First-principles data

At the LAK level, RuNiAl2 (space group P4/mmm) (+2% biaxial strain in the (110) plane, other dimensions held) shows a density of states within about 0.2 eV of the Fermi level of 0.339 states/eV per atom and a mean Fermi velocity of 5.367 10⁵ m/s.
At the DFT-PBE level, tetragonal HfO₂ shows an elastic constant C11 of 351.0 GPa, an elastic constant C12 of 230.8 GPa, an elastic constant C13 of 58.14 GPa, an elastic constant C33 of 280.3 GPa and an elastic constant C44 of -8.55 GPa.
According to WC, GeHf₃O₈ (space group C2) (shear strain of +3.38% between the [001] and [010] directions) (remark: doubtful: it includes the strain energy of another functional's geometry) has an energy relative to the unstrained cell of 1.838 meV/atom.
According to DFT-PBEsol, TiWN₂ (space group P6̄m2) (biaxial ε_∥ = -1%, (0001) plane) has a strain normal to the (0001) plane of 0.647 %.
At the DFT-PBEsol level, LaCuOSe (space group P4/nmm) (-1.5% biaxial strain in the (110) plane) shows a volume of 17 Å³ per atom. In the lab, unstrained LaCuOSe (P4/nmm) shows a volume of 18.19 Å³/atom (diffraction).
According to HSE06@PBE, ordered MoSe₁.₅Te₀.₅ (space group P3m1) (P3m1 ordered phase, 24% dissimilar pairs) has a calculated band gap of 1.0 eV. In experiments on MoSe1.5Te0.5 (alloy, P63/mmc), the optical gap is 1.42 eV (1 layer, photoluminescence peak).
According to SevenNet-0 (machine-learned potential), ThNi₂H₂ (space group P6/mmm) has a shear modulus (Hill average) of 30.39 GPa, a Young's modulus (Hill average) of 85.04 GPa, an elastic constant C11 of 219.6 GPa, an elastic constant C12 of 163.5 GPa, an elastic constant C13 of 80.05 GPa and an elastic constant C33 of 201.5 GPa.
According to PET-MAD-S 1.6 (machine-learned potential), YTlOSe (space group Pmm2) (biaxial ε_∥ = +1.6%, (010) plane) (remark: doubtful: it relaxed to a cell whose proportions differ from the given one's by over 8%) has a volume of 29 Å³ per atom.
At the DFT (LDA) level, GeSi₂N₄ (space group Pm) (under uniaxial strain of +1% in the [010] direction) shows an energy relative to the unstrained cell of 1.306 meV/atom and a uniaxial stress, positive in tension of 4.358 GPa.
At the PET-OMat-S (machine-learned potential) level, Al₈C₃Si₃ (space group Cm) (biaxial ε_∥ = -1%, (001) plane) shows a volume of 16 Å³ per atom.
At the DFT-PBE level, Cs₂Se (space group P6₃/mmc) (0.5 GPa) shows a lowest optical phonon at the zone centre (negative if imaginary) of 20.27 cm⁻¹.
According to MACE-MPA-0 (machine-learned potential), Co₂FeSi (space group Fm3̄m) (remark: without LO-TO splitting) has a highest zone-center phonon of 290 cm⁻¹.
According to GW (G₀W₀@PBE), ordered MgS₀.₅Se₀.₅ (space group P3m1) (under uniaxial strain of +1% in the [0001] direction) has a calculated band gap of 4.4 eV.
According to DFT-r2SCAN, Ni₃Ag₂CuSn₂ (space group Pm) (biaxial ε_∥ = +1.5%, (010) plane) has a volume of 15 Å³ per atom.
At the DFT-PBE level, MgCo₂O₄ (space group Pmmn) shows a lattice constant a of 5.627 Å, a lattice constant b of 9.983 Å, a lattice constant c of 4.875 Å, a density of 5.000 g/cm³, a mean distance to the nearest neighbour of 1.927 Å and a shortest distance from Co to another atom of 1.894 Å.
According to rSCAN, LiLaVAs₂ (space group Pmmm) (biaxial ε_∥ = +3.6%, (100) plane) has a density of states within about 0.2 eV of the Fermi level of 0.574 states/eV per atom, a spin polarisation near the Fermi level of 21.85 % and a largest spin moment on one atom of 2.215 μB.